Simulation summary

| Crystal | Symmetry | Case | measured | Method | Remark | Result |
|---|---|---|---|---|---|---|
| CdHg2Te3 | C2 | uniaxial strain ε = +1.5% along [100] | - | PBE+D4 | - | hole conductivity effective mass (directional harmonic mean) 0.569 m_0 |
| Ga3InP4 | R3m | - | - | PBEsol | doubtful | static k value 13.4 |
| alpha-molybdenum diboride | - | (0001) in-plane biaxial strain of -1% | - | PBEsol | - | out-of-plane strain normal to (0001) 1.101 % |
| CoF4Li | P21/c | uniaxial strain ε = -3% along [100] | unstrained CoF4Li (P21/c): volume = 10.65 Å³/atom (diffraction) | r2SCAN | not the ground state | volume per atom 10.5 Å³/atom |
| InN7Sc4Y2 | R3m | (11-20) in-plane biaxial strain of +3% | - | PBE | - | c-axis lattice parameter 57.85 Å; crystallographic density D_x 5.115 g/cm^3; ⟨d_NN⟩ 2.336 Å; shortest N–neighbor distance in the first coordination shell 2.290 Å; longest N bond length in the first coordination shell 2.467 Å; out-of-plane strain normal to (11-20) -1.413 % |
| B5N3P2 | R3m | - | - | PBEsol | - | formation enthalpy -0.52 eV/atom |
| Mn2O6TiZr | R3 | - | - | SevenNet-0 (machine-learned potential) | not the ground state | incompressibility 133 GPa |
| GeSi5 | I-4m2 | biaxially strained by -2.25% in the (001) plane, cell otherwise fixed | - | PBE | without LO-TO splitting | highest Γ-point phonon frequency 511 1/cm |
| ZrTiSi2 | P2/m | - | - | PBEsol | - | density of states within about 0.2 eV of the Fermi energy 0.494 states/eV per atom; average electron speed at the Fermi level 4.115 10⁵ m/s; unscreened plasma energy averaged over polarisation directions 4.577 eV; directionally averaged resistivity–mean free path product 13.06 10⁻¹⁶ Ω m² |
| Ge2S3Se5Sn2 | - | ultrathin sheet, +2.4% in-plane biaxial strain | - | LDA | doubtful | ionisation energy 6.42 eV |
| AlC4CrTi6 | P-6m2 | (0001) in-plane biaxial strain of +0.5% | - | PBE | - | a-axis length 3.074 Å; c-axis lattice parameter 18.48 Å; crystallographic density D_x 4.548 g/cm^3; ⟨d_NN⟩ 2.231 Å; shortest Cr–neighbor distance in the first coordination shell 2.805 Å; longest Cr bond length in the first coordination shell 3.074 Å |
| β-trimagnesium diarsenide | - | (10-10) in-plane biaxial strain of +1% | - | PBEsol | doubtful | one-third of the trace of the high-frequency dielectric tensor 11.26; polarization-averaged long-wavelength refractive index 3.356 |